LiZnVO4 in R-3
functional: DD-r²SCANH with spin-orbit coupling
theoretical band gap E<sub>g</sub>: 6.63 eV

RhBO<sub>3</sub> in R-3c
functional: HSE06
theoretical band gap E<sub>g</sub>: 3.17 eV

NaLiSc2O4 in R-3m
functional: DD-r²SCANH
theoretical band gap E<sub>g</sub>: 7.12 eV

MgZnO2 in P4/mmm
functional: DD-r²SCANH with spin-orbit coupling
theoretical band gap E<sub>g</sub>: 4.86 eV
lab value: MgZnO2 (alloy, P63mc): band gap 4.5 eV (film)

CaAgSF in Ibam
functional: HSE06
theoretical band gap E<sub>g</sub>: 3.05 eV

Bi<sub>2</sub>O<sub>2</sub>Te in I4/mmm
functional: r²SCAN+rVV10
theoretical band gap E<sub>g</sub>: 0.16 eV

Th2COF2 in P-4m2
functional: r²SCAN+rVV10
theoretical band gap E<sub>g</sub>: 1.84 eV

reidite (ZrSiO<sub>4</sub>)
functional: r2SCAN
theoretical band gap E<sub>g</sub>: 4.75 eV
lab value: ZrSiO4 (body-centred tetragonal, I41/amd): band gap 6.5 eV (approximate experimental value)

As<sub>4</sub>XeKrO<sub>6</sub> in F-43m
functional: HSE06
theoretical band gap E<sub>g</sub>: 5.19 eV

MgSb<sub>2</sub>Se<sub>4</sub> in Fd-3m
functional: HSE06
theoretical band gap E<sub>g</sub>: 1.31 eV

RbAlO<sub>2</sub> (rubidium aluminum oxide) in Fd-3m
functional: QSGW
theoretical band gap E<sub>g</sub>: 8.31 eV

Ni<sub>4</sub>SiP in Pmn2<sub>1</sub>
functional: r2SCAN
theoretical band gap E<sub>g</sub>: 0.00 eV

ZrBeBi intermetallic in Cmcm
functional: r2SCAN
theoretical band gap E<sub>g</sub>: 0.00 eV

cubic perovskite CsSnBr<sub>3</sub>
functional: HSE06
theoretical band gap E<sub>g</sub>: 0.68 eV

Sr<sub>2</sub>ZnF<sub>6</sub> (strontium zinc fluoride) in P2<sub>1</sub>/c
functional: PBEsol
theoretical band gap E<sub>g</sub>: 4.88 eV

BaIr2Th3 in P6/mmm, hexagonal
functional: r²SCAN+rVV10
theoretical band gap E<sub>g</sub>: 0.00 eV

Cd<sub>2</sub>As<sub>3</sub>Cl in C2/c
functional: HSE06
theoretical band gap E<sub>g</sub>: 1.51 eV

Zr<sub>2</sub>Ru<sub>2</sub>PtGe<sub>2</sub> (zirconium ruthenium platinum germanide) in P-4m2, no spin
functional: r2SCAN
theoretical band gap E<sub>g</sub>: 0.00 eV

Cd<sub>4</sub>BeTe<sub>5</sub> (cadmium beryllium telluride) in Imm2
functional: HSE06
theoretical band gap E<sub>g</sub>: 1.78 eV

NaLaS<sub>2</sub> (sodium lanthanum sulfide) in I4<sub>1</sub>/amd
functional: HSE06
theoretical band gap E<sub>g</sub>: 3.26 eV

BaSbO3 in Fm-3m
functional: r2SCAN
theoretical band gap E<sub>g</sub>: 0.95 eV
lab value: smallest direct gap 2.54 eV (breathing-distorted cubic perovskite, powder, 300 K, diffuse reflectance spectroscopy)

CsSbO3 in R-3
functional: HSE06+D3
theoretical band gap E<sub>g</sub>: 4.57 eV

LaPoI in P2<sub>1</sub>/c
functional: HSE06
theoretical band gap E<sub>g</sub>: 2.17 eV

BaRh<sub>2</sub>B<sub>2</sub> (barium rhodium boride) in I4/mmm
functional: r²SCAN+rVV10
theoretical band gap E<sub>g</sub>: 0.00 eV